Crystal; Space group; Case; Theory; Cell volume per atom [Å^3/atom]; expt.
diindium pentatelluride (In2Te5); I4/m; -; PET-OMAD-S (machine-learned potential); 33.2; In2Te5 (C2/c): volume = 35.19 Å³/atom (diffraction)
MgZnSi2O6; R3; -3.6% uniaxial strain along [11-20]; PET-OMAD-S (machine-learned potential); 8.8; -
TiPt3Si3Ge; Pm; +2% uniaxial strain along [010]; GGA-PBE; 16.1; -
CsAuBr2Cl; Cm; at 0.5 GPa; GGA-PBE; 34.5; -
germanium carbide (GeC); P63/mmc; at 0.5 GPa; MACE-MPA-0+D3(BJ) (machine-learned potential); 15.0; -
cubic germanium monotelluride; -; -; SevenNet-l3i5 (machine-learned potential); 27.2; volume = 27.16 Å³/atom (diffraction)
Cd4SSe2Te; P3m1; -; GGA-PBEsol; 28.8; -
BaSr2O3; P-3m1; -; SevenNet-l3i5 (machine-learned potential); 19.0; -
Pt2Ni2GeSi3; Pm; -; PET-OMat-S (machine-learned potential); 14.2; -
GeBi4Te7; P-3m1; +1.5% biaxial strain in the (0001) plane; LDA; 31.9; -
BiSbSTe2; R3m; -; LDA; 29.0; -
SnGe; R-3m; -; GGA-PBE; 30.3; -
InBiO2; P63/mmc; -; PET-OMat-S+D3(BJ) (machine-learned potential); 19.0; -
Pb2NbZrO6; Fm-3m; +1.5% uniaxial strain along [110]; PET-OMAD-S (machine-learned potential); 13.7; -
Zr3N4; Fd-3m; -; rSCAN; 13.6; Zr3N4 (I-43d): volume = 10.94 Å³/atom (diffraction)
Ag; Fm-3m; -3% uniaxial strain along [110]; MACE-MPA-0 (machine-learned potential); 17.8; unstrained Ag (Fm-3m): volume = 17.05 Å³/atom (293 K, diffraction)
alpha-lead(II) fluoride; Pnma; -; vdW-DF-C09; 15.6; volume = 16.01 Å³/atom (diffraction)
Sr2HfTiO6; P4/mmm; P4/mmm order with 33% unlike pairs; PET-MAD-S 1.6 (machine-learned potential); 13.0; -
Sr2CaF6; Immm; +2.4% biaxial strain in the (001) plane; PET-MAD-S 1.6 (machine-learned potential); 15.7; -
Fe2BiSb2O7; P21; -; PBE+U; 13.9; -
Ba2BiSbO6; P4/mmm; -; GGA-PBE; 17.0; Ba2BiSbO6 (R-3): volume = 15.66 Å³/atom (diffraction)
GaAlP2; P-4m2; -; PBEsol+D3(BJ); 19.8; -
TaNb3Se6; Pm; -1% biaxial strain in the (001) plane; GFN1-xTB (tight binding); 18.0; -
AuMg3; P-6m2; -; GGA-PBEsol; 20.4; AuMg3 (P-3c1): volume = 19.96 Å³/atom (diffraction)
C1b NiMnSb; -; at 5 GPa; GGA-PBEsol; 15.8; NiMnSb (F-43m) at ambient pressure: volume = 17.29 Å³/atom (diffraction)
PbSiCSn; P3m1; -; r²SCAN; 20.9; -
LuCdGe; P63mc; -; r²SCAN; 21.1; -
MgSiAs2O8; Amm2; -2% uniaxial strain along [010]; GGA-PBEsol; 11.2; -
In3As2Sb; P3m1; -; PET-OMat-S (machine-learned potential); 31.9; -
PbTi2SnO6; P4/mmm; at 4.5 GPa; PET-OMat-S (machine-learned potential); 12.1; -
MnCoNi2; F-43m; -; PET-OMat-S (machine-learned potential); 11.4; -
Co3Pt2Si10; I4/mmm; -0.5% biaxial strain in the (100) plane; PET-OMat-S (machine-learned potential); 14.0; -